AgBTi [Cmcm, no. 63], (100)-plane biaxial strain: +2.4%
functional: MACE-MPA-0 (machine-learned potential)
cell volume per atom: 13 Å^3/atom

Hf3S5Se5Sn2 [P3m1, no. 156]
functional: r²SCAN+rVV10
cell volume per atom: 24 Å^3/atom

FeMn4Pd3 [P4/mmm, no. 123]
functional: DFT-HSE06
cell volume per atom: 15 Å^3/atom

Sc6SiGeC2 [Fm-3m]
functional: SevenNet-0 (machine-learned potential)
cell volume per atom: 17 Å^3/atom

Rh2TiZn [Pmmm, no. 47]
functional: DFT-PBEsol
cell volume per atom: 14 Å^3/atom

IrMo2Rh [Cmmm, no. 65]
functional: MS-PBEl
cell volume per atom: 15 Å^3/atom

Au2InY [I4/mmm, no. 139]
functional: HISS
cell volume per atom: 21 Å^3/atom
experimental value: Au2InY (Fm-3m): volume 20.47 Å³/atom (diffraction)

AgCsH4N2 [Pm, no. 6]
functional: PET-OMAD-S (machine-learned potential)
cell volume per atom: 13 Å^3/atom

AlIn2LaZn [I4mm, no. 107]
functional: vdW-DF3-opt1
cell volume per atom: 23 Å^3/atom

AlGaIn2Te4 [Cm, no. 8]
functional: PET-OMat-S (machine-learned potential)
cell volume per atom: 33 Å^3/atom

As2BeGe2P2Zn [P1, no. 1]
functional: DFT-PBEsol
cell volume per atom: 20 Å^3/atom

ScCu2GaO4 [P-3m1], +0.75% biaxial strain in the (0001) plane
functional: DFT-PBEsol
cell volume per atom: 12 Å^3/atom